Simulation summary

Crystal; Symmetry; Case; Functional; Remark; Result; measured
C10H4Cl5NO2S; P-1, No. 2; -; BEEF-vdW; -; volume 16.8 Å³/atom; volume 15.86 Å³/atom (294 K, diffraction)
Mg3TeSe2; Immm, No. 71; -; MS0; -; volume 22.4 Å³/atom; -
Cu2NiAl3; P4/mmm; on the lattice of Ru2NiAl3; optPBE-vdW; -; theoretical band gap 0.00 eV; -
SrIrRhO6; P-31m; -; DFT (PBEsol); doubtful; energy of formation -1.29 eV/atom; -
GeH3BCl5NSi; P21/m, No. 11; -; rVV10; -; hole mass (harmonic mean over directions) 2.369 m_e; -
InSe; -; sheet, -0.8% uniaxial strain along a shortest lattice vector; DFT (PBEsol); -; mean electron mass 0.18 m_e; -
chrysene (C18H12); -; 1.5 GPa; HSE06+D3; -; volume 8.6 Å³/atom; C18H12 (C2/c) at ambient pressure: volume 9.49 Å³/atom (125 K, diffraction)
AgCuBi2O2Se2; P-4m2, No. 115; -; TASK; -; mean electron mass 0.22 m_e; -
Be2Zn3Se2Te3; R3m, No. 160; -; PET-OMat-S (machine-learned potential); -; "elastic constant C44 25.99 GPa; Poisson's ratio (Hill average) 0.269; longitudinal speed of sound in a polycrystal 4.182 km/s; transverse speed of sound in a polycrystal 2.352 km/s; elastic Debye temperature 268.1 K"; -
Cr7Ru; I4/mmm, No. 139; -; MACE-MPA-0 (machine-learned potential); -; "shear modulus (Hill average) 115.7 GPa; Young's modulus (Hill average) 292.9 GPa; elastic constant C11 357.8 GPa; elastic constant C12 146.2 GPa; elastic constant C13 124.2 GPa; elastic constant C33 373.3 GPa"; -
U2NiZnSn2; P-6m2, No. 187; under biaxial strain of +1% in the (0001) plane; vdW-DF-cx; -; net moment 0.84 μB/atom; -
NaAlSe2; I4/mcm, No. 140; -; DFT (PBEsol); -; "shear modulus (Hill average) 14.93 GPa; Young's modulus (Hill average) 38.75 GPa; elastic constant C11 39.71 GPa; elastic constant C12 30.32 GPa; elastic constant C13 11.84 GPa"; -